Simulation summary

[PBE] Li₄Si (space group R-3m): volume = 15.1 Å³ per atom
[r2SCAN+rVV10] Ag4AuSbTe4 (space group Cmc21): density = 7.81 g/cm³, energy above competing phases = 53 meV/atom, cohesive energy = 2.97 eV/atom
[r²SCAN] Mg₂BaSb₂ (space group I4/mmm): electronic permittivity by r2SCAN = 10.28
[HSEsol] paraelectric antimony sulphoiodide: volume = 29.4 Å³ per atom [measured: volume 29.73 Å³/atom (diffraction)]
[r2SCAN+U] Al₂CoNiO₆ (space group R3): net moment = 0.30 μB per atom
[r²SCAN] HfIr3 (space group P63/mmc): volume = 15.3 Å³ per atom [measured: HfIr3 (Pm-3m): volume 15.23 Å³/atom (diffraction)]
[r2SCAN+U] sodium nickel dioxide (space group Pmmn): net moment = 0.00 μB per atom
[DD-RSH-CAM with spin-orbit coupling] NaRb₂AsBr₆ (space group Fm-3m): calculated band gap = 4.27 eV